{"formula": "SiC", "sg": "P63/mmc", "xc": "r2SCAN", "average DOS within approximately ±0.4 eV of the Fermi level [states/eV per atom]": 0.077}
{"formula": "intermetallic PbTi₃", "sg": "P6₃/mmc", "xc": "PBE", "average DOS within approximately ±0.2 eV of the Fermi level [states/eV per atom]": 1.067}
{"formula": "TiPdGe", "sg": "P31m", "xc": "PBEsol", "average DOS within approximately ±0.4 eV of the Fermi level [states/eV per atom]": 0.648}
{"formula": "K₂NaLiAu₄S₄", "sg": "Imm2", "xc": "PBE", "one-third of the trace of the high-frequency dielectric tensor": 4.664, "zero-frequency electronic refractive index (directional average)": 2.160}
{"formula": "cubic BP", "experiment": "volume = 11.77 Å³/atom (diffraction)", "xc": "PBEsol+D3(BJ)", "V/N [Å³/atom]": 11.3}
{"formula": "ZrSSe", "sg": "P-3m1", "case": "sheet, 2 layers", "xc": "PBE+D3(BJ)", "CBM depth below vacuum [eV]": 5.75}
{"formula": "SnGeS4", "sg": "P2/m", "case": "sheet, 2 layers", "xc": "HSE06@PBE", "calculated lowest direct bandgap [eV]": 1.864}
{"formula": "Ta₂NbP₃ (tantalum niobium phosphide)", "sg": "P6̄2m", "case": "(101̄0) facet, t_film = 19.7 Å", "xc": "PBEsol", "work function Φ [eV]": 4.29}